First-principles data

compound & symmetry & system & measured & functional & remark & result \\
\hline
tetragonal strontium nickel tungsten oxide (Sr$_{2}$NiWO$_{6}$) & I4/m, tetragonal & - & ordered moment 1.9 μB (tetragonal B-site ordered double perovskite, for Ni, 1.5 K, neutron powder diffraction) & LDA+U & - & max. atomic spin moment m$_{s}$ 1.781 μB \\
Ag2FeCuP2O8 & P-4 & - & - & r2SCAN+rVV10 & - & max. atomic spin moment m$_{s}$ 3.621 μB \\
Pb4MnSe2Te3 & I4mm & -1.2% biaxial strain in the (001) plane & - & r2SCAN+rVV10 & not the ground state & max. atomic spin moment m$_{s}$ 4.583 μB; E$_{strain}$ 3.598 meV/atom; mean in-plane stress σ$_{∥}$ (positive = tensile) -1.623 GPa \\
tetragonal Sr$_{2}$NiO$_{2}$Cl$_{2}$ & I4/mmm, tetragonal & ferromagnetic (110) sheets with alternating magnetization & - & HSE06 & doubtful: the run may have ended in a false, metastable or unconverged electronic or spin state & max. atomic spin moment m$_{s}$ 0.000 μB \\
tetragonal BaYCrNiO$_{5}$ & P4mm, tetragonal & - & - & N12-SX & - & max. atomic spin moment m$_{s}$ 2.675 μB \\
BiTl2FeO6 & P1 & spins parallel & - & AM05 & - & max. atomic spin moment m$_{s}$ 3.666 μB \\
Ga2CrTeO8 & Cmmm & +1.2% biaxial strain in the (001) plane & - & r²SCAN & - & max. atomic spin moment m$_{s}$ 2.132 μB; mean in-plane stress σ$_{∥}$ (positive = tensile) 4.490 GPa \\
wolframite-type MnMoO$_{4}$ & - & at the lattice parameters of MgMoO$_{4}$ & - & r²SCAN & - & max. atomic spin moment m$_{s}$ 4.332 μB; median ħω of optical transitions 2.406 eV \\
CaCo7O12 & Im-3 & - & - & HSE06 & not the ground state & max. atomic spin moment m$_{s}$ 1.876 μB \\
SrCuO2 & Cmcm & +2% uniaxial strain along [010] & - & HISS & - & max. atomic spin moment m$_{s}$ 0.770 μB; E$_{strain}$ 2.376 meV/atom; uniaxial stress (tension positive) 2.748 GPa \\
cubic chromium silver sulfide (Cr$_{2}$AgS$_{4}$) & Fd$\bar{3}$m, cubic & UUDD spin arrangement & - & HSE06 & - & max. atomic spin moment m$_{s}$ 2.909 μB \\
NbVSe4 & Pm & - & - & vdW-DF & - & max. atomic spin moment m$_{s}$ 1.609 μB \\
cubic barium uranium manganese sulfide (Ba$_{2}$UMnS$_{6}$) & Fm$\bar{3}$m, cubic & - & - & r²SCAN & - & max. atomic spin moment m$_{s}$ 4.160 μB \\
InSnCrCl6 & P3 & +3% shear strain between [1-100] and [11-20] & - & vdW-DF-cx & - & max. atomic spin moment m$_{s}$ 2.776 μB \\
monoclinic MnSbS$_{2}$Br & C2/m, monoclinic & (001) plane strained biaxially by -1% & - & HSEsol & - & max. atomic spin moment m$_{s}$ 4.534 μB \\
monoclinic NiOF$_{3}$ & C2/m, monoclinic & uniaxial strain ε = -2.4% along [010] & - & HSE06 & doubtful: the run may have ended in a false, metastable or unconverged electronic or spin state & max. atomic spin moment m$_{s}$ 1.171 μB \\
orthorhombic Co$_{2}$Pt$_{2}$NiAl$_{5}$ intermetallic & Amm2, orthorhombic & uniaxial strain ε = +2.4% along [010] & - & vdW-DF-cx & doubtful & max. atomic spin moment m$_{s}$ 0.159 μB \\
tetragonal chromium molybdenum nitride (CrMoN$_{2}$) & P4/mmm, tetragonal & under 3 GPa pressure & - & HSE06 & doubtful: the run may have ended in a false, metastable or unconverged electronic or spin state & max. atomic spin moment m$_{s}$ 2.704 μB \\
Mn3SeO8 & P2 & - & - & PBEsol & not the ground state & max. atomic spin moment m$_{s}$ 2.748 μB \\
Na2Co2TeO6 & C2/m & - & ordered moment 1.83 μB (for Co, 1.6 K, neutron powder diffraction) & LDA+U & - & max. atomic spin moment m$_{s}$ 2.640 μB \\
orthorhombic CoC$_{4}$N$_{2}$H$_{4}$Br$_{2}$ & Cmmm, orthorhombic & - & - & SOGGA11 & - & max. atomic spin moment m$_{s}$ 0.893 μB \\
ScFeO3 & R-3c & - & ScFeO3 (R3c): ordered moment 3.71 μB (for Fe, 5 K, neutron powder diffraction) & r²SCAN & - & max. atomic spin moment m$_{s}$ 4.158 μB; median ħω of optical transitions 5.806 eV \\
monoclinic MnPdSeS$_{3}$ & Cm, monoclinic & +1.6% strain along [010], no Poisson relaxation & - & LDA & - & max. atomic spin moment m$_{s}$ 2.678 μB \\
tetragonal rubidium osmium sulfide (Rb$_{3}$OsS$_{4}$) & I4/mmm, tetragonal & - & - & HSE06 & - & max. atomic spin moment m$_{s}$ 0.814 μB \\